First-principles data

hcp Zn was studied in PBE, where its cell volume per atom equals 15.1 Å3/atom. Experimentally, it has a volume of 15.21 Å³/atom (diffraction).

Within PBE, CN2NbTa2 (P-6m2) (at the lattice parameters of NbW2CN2) is found to have an electronic DOS in a window of about ±0.2 eV centered on the Fermi energy of 0.377 states/eV per atom.

ordered Mg0.5Zn0.5Se (P3m1) was studied in PBEsol, where its hole effective mass mh* harmonically averaged over directions equals 0.334 mₑ, its Voigt–Reuss–Hill shear modulus equals 18.99 GPa, its E_VRH equals 51.11 GPa, its elastic tensor component C11 equals 82.38 GPa and its elastic tensor component C12 equals 43.80 GPa.

Within r2SCAN, GeSi3 (P3m1) (-0.5% uniaxial strain along [0001]) is found to have a hole effective mass mh* harmonically averaged over directions of 0.215 mₑ, a strain energy per atom of 0.355 meV/atom and a uniaxial stress (+ tensile, − compressive) of -1.057 GPa.